Calculated properties

Task: estimate the rev-vdW-DF2 result for orthorhombic Sc2S2BrCl (Pmm2, #25).
Answer: computed band gap 1.93 eV

Q: What does DFT-r2SCAN give for Tl3TmU5O18 (P-1) (remark: 4f levels left out)?
A: The computed band gap is 1.53 eV.

Q: What does DFT-HSE06 give for AgCd(NO2)3 (R3)?
A: The computed band gap is 4.40 eV.

Q: What does r2SCAN+rVV10 give for monoclinic bismuth palladium niobium oxide (BiPdNbO5) (Pm, #6)?
A: The computed band gap is 0.95 eV.

Q: What does DFT-PBEsol give for CeRhIn (P-62m)?
A: The computed band gap is 0.00 eV.

Measurements on SbO2 (phase not stated) find an optical gap of 2.95 eV (UV spectroscopy).
Q: What does evGW0 give for beta-SbO2 (C2/c)?
A: The computed band gap is 4.16 eV.

Q: What does DFT-r2SCAN give for Zr3C (P63/mmc)?
A: The computed band gap is 0.00 eV.

Task: estimate the DFT-r2SCAN result for hexagonal zirconium tin oxide (Zr5Sn3O) (P63/mcm, #193).
Answer: computed band gap 0.00 eV

Task: estimate the DFT-PBEsol result for cubic Pd-Cu-Zn compound Pd4Cu3Zn (Im-3m, #229).
Answer: computed band gap 0.00 eV

Experiment gives BiB3O6 (C2) a band gap of 4.55 eV (single crystal).
Q: What does DFT-HSE06 give for orthorhombic BiBO (Pca21, #29)?
A: The computed band gap is 5.39 eV.

Q: What does DFT-HSE06 give for orthorhombic strontium calcium tin oxide (SrCaSn2O6) (Imm2, #44)?
A: The computed band gap is 3.82 eV.

Q: What does DFT-r2SCAN give for Li2MgSnTe4 (I-42m)?
A: The computed band gap is 1.35 eV.

Q: What does DFT-r2SCAN give for orthorhombic rubidium calcium iodide (RbCaI3) (Pnma, #62)?
A: The computed band gap is 4.02 eV.

As measured, SnSe2 (P-3m1) has a band gap of 1.0 eV.
Q: What does DFT-HSE06 give for tetragonal tin(IV) selenide (P42/nmc, #137)?
A: The computed band gap is 1.14 eV.

Q: What does r2SCAN+rVV10 give for rhombohedral BaSiH6 (R-3m, #166)?
A: The computed band gap is 2.50 eV.

Task: estimate the DFT-HSE06 result for orthorhombic LiZrNSe (Pmmn, #59).
Answer: computed band gap 2.20 eV

Task: estimate the DFT-r2SCAN result for tetragonal Mg2Co5SiB2 (P4/mbm, #127).
Answer: computed band gap 0.00 eV

Q: What does G0W0 with spin-orbit coupling give for orthorhombic rubidium gold oxide (RbAuO2) (Cmcm, #63)?
A: The computed band gap is 4.11 eV.

Q: What does DFT-HSE06 give for monoclinic Hg3Sb2OF6 (C2, #5)?
A: The computed band gap is 3.04 eV.

Task: estimate the GW (G0W0 from r2SCAN) result for BaBiAuO2 (Cmcm) (start: r²SCAN).
Answer: computed band gap 2.99 eV

Task: estimate the DFT-HSE06 result for LiMoSe2 (P-1).
Answer: computed band gap 1.30 eV

Q: What does r2SCAN+rVV10 give for monoclinic ZnSeO4·H2O (C2/c, #15)?
A: The computed band gap is 3.66 eV.

Q: What does DFT-HSE06 give for monoclinic Rb2(IO3)(NO3) (Pc, #7)?
A: The computed band gap is 4.34 eV.

Task: estimate the DFT-HSE06 result for rhombohedral sodium hexafluoroarsenate(V) (R3, #146).
Answer: computed band gap 8.23 eV

Q: What does GW (G0W0 from r2SCAN) give for rhombohedral Tl2Zr(BO3)2 (R-3m, #166) (start: r²SCAN)?
A: The computed band gap is 5.23 eV.

Q: What does DFT-HSE06 give for monoclinic zinc gallium phosphide (ZnGa2P4) (P21, #4)?
A: The computed band gap is 2.08 eV.

Q: What does DFT-r2SCAN give for TaV3H4 (C2/m)?
A: The computed band gap is 0.00 eV.

Experiment gives ZnSb2O6 (P42/mnm) an optical gap of 3.38 eV (the weak onset of a forbidden direct transition, at an unstated temperature, from a Tauc plot, on a single crystal).
Q: What does DFT-HSE06 give for trigonal zinc antimonate (P-31m, #162)?
A: The computed band gap is 3.47 eV.

Q: What does DFT-r2SCAN give for LuScAl2O6 (Pmc21)?
A: The computed band gap is 5.00 eV.

Q: What does DD-r2SCANH with spin-orbit coupling give for trigonal scandium uranium oxide (Sc2UO6) (P-31m, #162)?
A: The computed band gap is 3.44 eV.

Task: estimate the DFT-HSE06 result for β-Mg2P2O7 (C2/m).
Answer: computed band gap 7.56 eV

As measured, TiSnO3 (R-3) has a band gap of 1.82 eV (powder, diffuse reflectance).
Q: What does DFT-HSE06 give for ilmenite-type TiSnO3 (R-3, #148)?
A: The computed band gap is 2.18 eV.